Simulation summary

Within PET-OMAD-S (machine-learned potential), 6H-carborundum (+0.8% [0001] uniaxial strain) is found to have a strain-induced change in total energy of 1.067 meV/atom and a tension-positive uniaxial stress of 4.062 GPa.
In experiments on TiO2 (I41/amd), the volume is 11.37 Å³/atom (298 K, diffraction). anatase titanium(IV) oxide was studied in DFT-PBEsol, where its average volume per atom equals 11.3 Å3/atom.
Ti2VCN2 in I4mm was studied in DFT-PBEsol, where its ΔEf equals -1.37 eV per atom.
Within DFT (r2SCAN), HfCu2In in Fm-3m is found to have an electronic density of states near the Fermi level (within about 0.2 eV) of 0.292 states/eV per atom and a ⟨vF⟩ of 8.002 10⁵ m/s.
B2 BePd was studied in DFT (LDA), where its electronic density of states near the Fermi level (within about 0.2 eV) equals 0.400 states/eV per atom, its G_VRH equals 75.02 GPa, its Young's modulus (Voigt–Reuss–Hill average) equals 200.8 GPa, its C11 equals 280.4 GPa, its C12 equals 170.1 GPa and its C44 equals 92.20 GPa.
Within DFT-PBEsol, D022 vanadium trialuminide (under 6 GPa) (remark: doubtful) is found to have an electronic density of states near the Fermi level (within about 0.2 eV) of 0.191 states/eV per atom.
Within RPBE, AgTiS2 in P-3m1 is found to have a calculated E_gap of 0.00 eV.
Measurements on MgO (Fm-3m) at ambient pressure find a volume of 9.28 Å³/atom (77 K, diffraction). Within PET-OMat-S+D3(BJ) (machine-learned potential), MgO (magnesium monoxide) in Fm-3m (under 9 GPa) is found to have an average volume per atom of 8.9 Å3/atom.